{"compound": "Ni2ReTi3", "space_group": "P4/mmm, no. 123", "system": "-3% [100] uniaxial strain", "method": "HSE", "volume [Å³ per atom]": 13.7}
{"compound": "CaMn2As2", "space_group": "P-3m1", "system": "+2% biaxial strain in the (0001) plane", "method": "GGA-PBEsol", "remark": "not the ground state; without LO-TO splitting", "highest zone-center phonon [cm⁻¹]": 285}
{"compound": "LiNbO3-type magnesium metatitanate", "system": "-1.5% strain along [0001], no Poisson relaxation", "method": "SCAN", "energy relative to the unstrained cell [meV/atom]": 2.341, "uniaxial stress, positive in tension [GPa]": -4.543}
{"compound": "MgAs2P2", "space_group": "P21/c, no. 14", "method": "HSE", "formation energy [eV per atom]": -0.31}
{"compound": "lead hafnate", "space_group": "R3m, no. 160", "system": "ε_biax = -0.75% in the (0001) plane", "method": "LDA", "energy relative to the unstrained cell [meV/atom]": 1.464, "mean in-plane stress, positive in tension [GPa]": -2.297}
{"compound": "Sn2Sc2La2N", "space_group": "I4/mmm, no. 139", "method": "r²SCAN", "calculated band gap [eV]": 0.00}
{"compound": "thallium hexafluoroarsenate", "space_group": "R-3, no. 148", "lab value": "a = 7.508, c = 7.674 Å (single crystal, 200 K, single-crystal X-ray diffraction)", "method": "r²SCAN", "lattice constant c [Å]": 7.525, "density [g/cm³]": 5.386, "mean distance to the nearest neighbour [Å]": 1.896}
{"compound": "SnPbSe2", "space_group": "P4/mmm, no. 123", "system": "ε_biax = +1.6% in the (001) plane", "method": "LDA", "lowest optical phonon at the zone centre (negative if imaginary) [cm⁻¹]": -48.32}
{"compound": "Ta5Pt", "space_group": "Cmmm", "method": "MACE-MPA-0 (machine-learned potential)", "lowest optical phonon at the zone centre (negative if imaginary) [cm⁻¹]": 71.87}
{"compound": "HfAs2O6F2", "space_group": "P-3m1", "method": "r2SCAN+D3(BJ)", "remark": "without LO-TO splitting", "highest zone-center phonon [cm⁻¹]": 1033}
{"compound": "Au3Pt", "space_group": "P-6m2, no. 187", "method": "r²SCAN", "phonon-limited resistivity at 300 K [μΩ cm]": 4.6}
{"compound": "NiPtAgW", "space_group": "I-4m2, no. 119", "method": "r²SCAN", "density [g/cm³]": 15.72, "mean distance to the nearest neighbour [Å]": 2.686, "lattice constant a [Å]": 3.799, "lattice constant c [Å]": 7.983, "mean distance from the Ag site to its 12 nearest neighbours [Å]": 2.732}
{"compound": "In2SrSe4", "space_group": "I422, no. 97", "system": "same cell size and shape as CaIn2Se4", "method": "GW (G₀W₀@r2SCAN)", "calculated smallest direct gap [eV]": 3.166}
{"compound": "Li3Cl2At", "space_group": "Imm2, no. 44", "system": "ε_biax = +2.4% in the (001) plane", "method": "GGA-PBEsol", "calculated band gap [eV]": 3.36}
{"compound": "InSc3Zn2O8", "space_group": "R-3m, no. 166", "method": "HSE", "calculated smallest direct gap [eV]": 4.756}
{"compound": "AlGaB3N5", "space_group": "R3m, no. 160", "method": "r²SCAN", "calculated smallest direct gap [eV]": 3.981}
{"compound": "PdCs2S2", "space_group": "Immm, no. 71", "method": "r²SCAN", "calculated band gap [eV]": 1.28}
{"compound": "K4SiGeAs4", "space_group": "I222, no. 23", "method": "rev-vdW-DF2", "volume [Å³ per atom]": 30.5}
{"compound": "Zn4CdS3Te2", "space_group": "R3m, no. 160", "method": "HSE", "calculated band gap [eV]": 1.29}
{"compound": "Ga4N3P", "space_group": "Cm, no. 8", "method": "LDA", "formation energy [eV per atom]": -0.49}
{"compound": "Li3AgCl4", "space_group": "R3m", "system": "-1% biaxial strain in the (0001) plane", "method": "r²SCAN", "energy relative to the unstrained cell [meV/atom]": 0.511, "mean in-plane stress, positive in tension [GPa]": -0.380}
{"compound": "InLaOSe2", "space_group": "Aem2, no. 39", "method": "AM05", "volume [Å³ per atom]": 22.6}
{"compound": "In4P2AsSb", "space_group": "P-42m, no. 111", "method": "GFN1-xTB (tight binding)", "remark": "without LO-TO splitting", "highest zone-center phonon [cm⁻¹]": 322}
{"compound": "In4Pt3", "space_group": "Cmmm, no. 65", "method": "WC", "remark": "doubtful: it includes the strain energy of another functional's geometry", "formation energy [eV per atom]": -0.43}